Computed values

Q: What does r2SCAN+rVV10 give for BaCu2S2 (I4/mmm) (remark: doubtful)?
A: The hole mass (harmonic mean over directions) is 0.480 m_e.

Q: What does WC give for V2HfB6 (R-3m)?
A: The density of states within about 0.4 eV of the Fermi level is 0.397 states/eV per atom.

As measured, Cu2Mg (Fd-3m) has a volume of 14.42 Å³/atom (diffraction).
Q: What does WC give for Cu2Mg (P6/mmm)?
A: The volume is 14 Å³ per atom.

Q: What does hybrid DFT (HSE06) give for antifluorite K2Se (Fm-3m)?
A: The calculated band gap is 3.0 eV.

Task: estimate the PBEsol on HSE06 bands with spin–orbit coupling result for antiperovskite Sr3NSb (Pm-3m) (+0.8% biaxial strain in the (111) plane).
Answer: electron mobility at 300 K (mean over directions) 133.5 cm²/(V s), electron mobility at 300 K (in the strained plane, on average) 133.5 cm²/(V s), electron mobility at 300 K (normal to the strained plane) 133.5 cm²/(V s), hole mobility at 300 K (mean over directions) 140.8 cm²/(V s), hole mobility at 300 K (in the strained plane, on average) 133.2 cm²/(V s) and hole mobility at 300 K (normal to the strained plane) 156.1 cm²/(V s)

Q: What does DFT (PBE) give for Ga2Hg (Fm-3m)?
A: The density of states within about 0.2 eV of the Fermi level is 0.372 states/eV per atom, the shear modulus (Hill average) is 2.35 GPa, the Young's modulus (Hill average) is 6.91 GPa, the elastic constant C11 is 40.80 GPa, the elastic constant C12 is 38.43 GPa and the elastic constant C44 is 3.71 GPa.

Task: estimate the DFT (PBEsol) result for Na3KH4 (Pm-3m).
Answer: volume 16 Å³ per atom

In experiments on CdTe (F-43m), the density is 5.849 g/cm³ and a = 6.482 Å (zincblende, 298 K).
Task: estimate the DFT (PBEsol) result for zinc-blende CdTe (F-43m).
Answer: density 5.804 g/cm³, mean distance to the nearest neighbour 2.815 Å, lattice constant a 6.500 Å and shortest distance from Cd to another atom 2.815 Å

Q: What does DFT (PBEsol) give for Sc2SeN (P4/mmm)?
A: The elastic Debye temperature is 560.8 K.

When unstrained YKS2 (R-3m) is measured, the volume is 25.54 Å³/atom (293 K, diffraction).
Q: What does PW91 give for YKS2 (R-3m) (under biaxial strain of +0.75% in the (0001) plane)?
A: The volume is 26 Å³ per atom.

Experiment gives unstrained Ca3BN3 (P4/mmm) a = 3.549, c = 8.214 Å (diffraction).
Q: What does DFT (PBEsol) give for Ca3BN3 (P4/mmm) (-1.2% biaxial strain in the (001) plane)?
A: The lattice constant a is 3.477 Å, the lattice constant c is 8.126 Å, the density is 2.926 g/cm³, the mean distance to the nearest neighbour is 1.894 Å, the shortest distance from N to its first shell of neighbours is 1.352 Å and the longest distance from N to its first shell of neighbours is 2.458 Å.

Q: What does DFT (PBEsol) give for TiHfC2 (P4/nmm)?
A: The volume is 11 Å³ per atom.

Task: estimate the WC result for CsCl-type RuSi.
Answer: density of states within about 0.4 eV of the Fermi level 0.149 states/eV per atom

Task: estimate the DFT (PBEsol) result for HgMgS2 (P-4m2).
Answer: elastic constant C13 51.92 GPa, elastic constant C33 65.22 GPa, elastic constant C44 24.56 GPa, Poisson's ratio (Hill average) 0.370, longitudinal speed of sound in a polycrystal 4.016 km/s and transverse speed of sound in a polycrystal 1.824 km/s

Q: What does DFT (PBE) give for AlB2-type VB2 (P6/mmm) (remark: without LO-TO splitting)?
A: The top optical phonon is 914 cm⁻¹.

Experiment gives AlAs (F-43m) a shear modulus of 44 GPa, a Young's modulus of 116 GPa, a C11 of 119.3 GPa (zinc blende, 300 K), a C12 of 57.5 GPa (zincblende), a C44 of 59.9 GPa (zinc blende, 77 K) and a Poisson's ratio of 0.26 (zincblende).
Q: What does PET-OMAD-S (machine-learned potential) give for zinc-blende AlAs?
A: The shear modulus (Hill average) is 36.56 GPa, the Young's modulus (Hill average) is 92.89 GPa, the elastic constant C11 is 99.77 GPa, the elastic constant C12 is 51.28 GPa, the elastic constant C44 is 48.15 GPa and the Poisson's ratio (Hill average) is 0.270.

In experiments on GeO2 (P42/mnm) at ambient pressure, a = 4.396 Å (298 K, X-ray powder diffraction). In experiments on GeO2 (α, tetragonal, P42/mnm) at ambient pressure, the density is 6.239 g/cm³ (293 K).
Task: estimate the DFT (PBEsol) result for rutile GeO2 (at p = 4 GPa).
Answer: lattice constant a 4.395 Å, lattice constant c 2.879 Å, density 6.250 g/cm³, mean distance to the nearest neighbour 1.879 Å, shortest distance from O to its first shell of neighbours 1.879 Å and longest distance from O to its first shell of neighbours 1.900 Å

Task: estimate the DFT (PBE) result for rhombohedral Ni3Se2 (R32).
Answer: density of states within about 0.2 eV of the Fermi level 0.444 states/eV per atom

Q: What does DFT (r2SCAN) give for TaNbN (P4/nmm)?
A: The lowest optical phonon at the zone centre (negative if imaginary) is 99.13 cm⁻¹.

Q: What does PET-OMAD-S (machine-learned potential) give for TiTaCN (P4/mmm)?
A: The elastic constant C44 is 119.4 GPa, the Poisson's ratio (Hill average) is 0.264, the longitudinal speed of sound in a polycrystal is 6.987 km/s, the transverse speed of sound in a polycrystal is 3.958 km/s and the elastic Debye temperature is 604.0 K.

Q: What does DFT (PBEsol) give for NbHfSi (P3m1)?
A: The density of states within about 0.2 eV of the Fermi level is 0.620 states/eV per atom, the mean Fermi velocity is 4.456 10⁵ m/s, the shear modulus (Hill average) is 41.73 GPa, the Young's modulus (Hill average) is 113.5 GPa, the elastic constant C11 is 190.2 GPa and the elastic constant C12 is 84.79 GPa.

Q: What does DFT (r2SCAN) give for SnAgMgLi (F-43m) (remark: doubtful: it includes the strain energy of another functional's geometry)?
A: The energy of formation is -0.2 eV per atom.

Experiment gives Mg2Ge (Fm-3m) a bulk modulus of 54.6 GPa (Voigt average from measured stiffnesses).
Q: What does DFT (PBEsol) give for antifluorite Mg2Ge (Fm-3m)?
A: The bulk modulus is 53 GPa.

Task: estimate the DFT (r2SCAN) result for RhAgO2 (R-3m) (remark: doubtful).
Answer: energy of formation -0.6 eV per atom

Experimentally, CaC2 (I, tetragonal, I4/mmm) at ambient pressure has a = 3.89, c = 6.38 Å. Experimentally, CaC2 (I4/mmm) at ambient pressure has a density of 2.2 g/cm³ (298 K).
Task: estimate the DFT (PBEsol) result for CaC2 (I4/mmm) (at p = 10 GPa).
Answer: lattice constant a 3.633 Å, lattice constant c 6.182 Å, density 2.609 g/cm³, mean distance to the nearest neighbour 1.658 Å, shortest distance from C to its first shell of neighbours 1.256 Å and longest distance from C to its first shell of neighbours 1.256 Å

Q: What does DFT (PBEsol) give for Nb2W3 (R-3m)?
A: The density is 15.00 g/cm³, the mean distance to the nearest neighbour is 2.743 Å, the lattice constant a is 4.517 Å, the lattice constant c is 13.86 Å and the mean distance from the Nb site to its 8 nearest neighbours is 2.781 Å.

Task: estimate the PET-MAD-S 1.6 (machine-learned potential) result for AlGa3Sb4 (P-43m).
Answer: mean lattice thermal conductivity at 300 K 40.31 W/(m K) and mean lattice thermal conductivity at 300 K with a single isotope of each element 41.06 W/(m K)

Task: estimate the r2SCAN+D3(BJ) result for maldonite (BiAu2) (at p = 6 GPa).
Answer: density of states within about 0.2 eV of the Fermi level 0.217 states/eV per atom

Q: What does DFT (r2SCAN) give for Rh3Hf (Pm-3m)?
A: The resistivity at 300 K is 11 μΩ cm.

Task: estimate the DFT (r2SCAN) result for β-brass (ZnCu) (under biaxial strain of +2% in the (111) plane).
Answer: lowest optical phonon at the zone centre (negative if imaginary) 185.1 cm⁻¹

Task: estimate the PET-OMAD-S (machine-learned potential) result for Ru3Al2Ti (P4/mmm).
Answer: bulk modulus 204 GPa

Task: estimate the DFT (r2SCAN) result for AuCu3-type In3Y (Pm-3m) (under biaxial strain of +1% in the (001) plane).
Answer: density of states within about 0.2 eV of the Fermi level 0.421 states/eV per atom, mean Fermi velocity 7.601 10⁵ m/s, Drude plasma energy (mean over directions) 6.437 eV, Drude plasma energy (in the basal plane) 6.295 eV, Drude plasma energy (along c) 6.713 eV and resistivity times mean free path, ρλ (mean over directions) 11.48 10⁻¹⁶ Ω m²